First-principles data

We ran r2SCAN on monticellite (MgCaSiO4) and found that its mean atomic volume is 12.1 A^3/atom. Experimentally, it has a volume of 12.20 Å³/atom (diffraction).
When ScAgO2 [P6_3/mmc, hexagonal] is calculated with r2SCAN, the lattice vibrational free energy at 50 K is 58 meV/atom, the lattice vibrational free energy at 100 K is 55 meV/atom, the lattice vibrational free energy at 200 K is 43 meV/atom, the lattice vibrational free energy at 298 K is 23 meV/atom, the lattice vibrational free energy at 600 K is -76 meV/atom and the lattice vibrational free energy at 1000 K is -265 meV/atom.
When Ni3Sn-type InTi3 is calculated with r2SCAN, the plasma energy ħω_p is 2.2 eV, the Fermi velocity v_F (rms) is 0.23 ×10⁶ m/s, the spin-summed Fermi-level DOS is 0.64 per eV per atom, the λ_ep is 0.31, the transport EPC parameter is 0.32 and the λ_tr-weighted median phonon energy is 22 meV.
When negative charge carriers (e⁻) in TiDyO3Cl [C2/m, monoclinic] is calculated with HSE06 (remark: The electrons are so heavy that they may hop rather than move in bands, which the calculation assumes), the thermoelectric power (TEP) at 600 K with doping of 1e+18 per cubic centimetre is -773 μV/K, the thermoelectric power (TEP) at 600 K with doping of 1e+19 per cubic centimetre is -574 μV/K, the thermoelectric power (TEP) at 600 K with doping of 1e+20 per cubic centimetre is -376 μV/K and the thermoelectric power (TEP) at 600 K with doping of 1e+21 per cubic centimetre is -175 μV/K.
We ran r2SCAN on the Cu 2p XPS peak of stannite HgCu2GeS4 (reference: copper, in space group 225) and found that its core-level binding energy referenced to the VBM is 932.26 eV, its core-electron binding energy shift (ΔCEBE) is -0.44 eV, its core-level shift excluding final-state screening is -1.32 eV and its screening correction to the initial-state core-level shift is 0.88 eV.
When holes in the valence band of elpasolite YNaCs2Br6 is calculated with r2SCAN + spin-orbit coupling, the thermoelectric power (TEP) at 600 K with doping of 1e+18 per cubic centimetre is 748 μV/K, the thermoelectric power (TEP) at 600 K with doping of 1e+19 per cubic centimetre is 550 μV/K, the thermoelectric power (TEP) at 600 K with doping of 1e+20 per cubic centimetre is 352 μV/K and the thermoelectric power (TEP) at 600 K with doping of 1e+21 per cubic centimetre is 162 μV/K.
When ZrHfGe2O8 [I-4m2, tetragonal] is calculated with r2SCAN, the static dielectric constant κ is 14.1.
We ran r2SCAN on Ag2LaSrGe2 [P-3m1, trigonal] and found that its electrical resistivity along the a axis at room temperature is 40 uOhm cm and its ρ_c(300 K) is 300 uOhm cm.
When SrBa2O3 [Immm, orthorhombic] is calculated with r2SCAN, the lattice vibrational free energy at 50 K is 33 meV/atom, the lattice vibrational free energy at 100 K is 29 meV/atom, the lattice vibrational free energy at 200 K is 9 meV/atom, the lattice vibrational free energy at 298 K is -20 meV/atom, the lattice vibrational free energy at 600 K is -154 meV/atom and the lattice vibrational free energy at 1000 K is -390 meV/atom.
We ran HSE06 + spin-orbit coupling on holes in the valence band of MoZnMg2O6 [R3, rhombohedral] and found that its thermoelectric power (TEP) at 900 K with doping of 1e+18 per cubic centimetre is 800 μV/K, its thermoelectric power (TEP) at 900 K with doping of 1e+19 per cubic centimetre is 602 μV/K, its thermoelectric power (TEP) at 900 K with doping of 1e+20 per cubic centimetre is 404 μV/K and its thermoelectric power (TEP) at 900 K with doping of 1e+21 per cubic centimetre is 207 μV/K.
We ran r2SCAN on monazite-type CaSO4 [P2_1/c, monoclinic] (at T = 300 K) and found that its cubic force at classical thermal amplitudes (% of harmonic) is 13, its percent 4-phonon contribution to τ⁻¹ of heat-carrying phonons is 19 and its off-diagonal contribution to lattice thermal conductivity in percent is 27.
We ran r2SCAN+rVV10 on SnSr3Se4 [Pmm2, orthorhombic] and found that its spontaneous polarization is 11.4 μC cm⁻², its barrier height for polarisation switching, upper bound is 3.6 meV/atom, its upper bound to the double-well depth of the polar distortion is 3.6 meV/atom, its intrinsic coercive field E_c (upper bound) is 2.8 MV/cm and its E_nonpolar − E_polar is 3.6 meV/atom.